DFT results

crystal & space group & case & lab value & method & remark & highest-frequency Γ mode without LO–TO splitting [cm⁻¹] \\
\hline
B19 TiPd & Pmma & -1.2% biaxial strain in the (100) plane & - & HSE12 & without LO-TO splitting & 254 \\
CuAu-ordered CuInS$_2$ & - & +1% biaxial strain in the (001) plane & unstrained CuInS2 (I-42d): highest zone-centre phonon = 328 cm⁻¹ (infrared spectroscopy) & WC & without LO-TO splitting & 300 \\
NiRuScSn & F$\bar{4}$3m, no. 216 & - & - & PET-OMat-S (machine-learned potential) & without LO-TO splitting & 237 \\
B$_3$CHf$_4$ & Pm$\bar{3}$m, no. 221 & - & - & PBEsol & without LO-TO splitting & 588 \\
Sr2Ca2Mg2AsP3 & Cm & +1.5% shear strain between [001] and [010] & - & PBEsol & without LO-TO splitting & 346 \\
MoN$_2$Ti & P$\bar{6}$, no. 174 & - & - & PET-OMAD-S (machine-learned potential) & without LO-TO splitting & 700 \\
W & Pm-3n & +1% uniaxial strain along [110] & - & PBEsol & without LO-TO splitting & 254 \\
HfSeTe & C2/m, no. 12 & - & - & rVV10 & without LO-TO splitting & 193 \\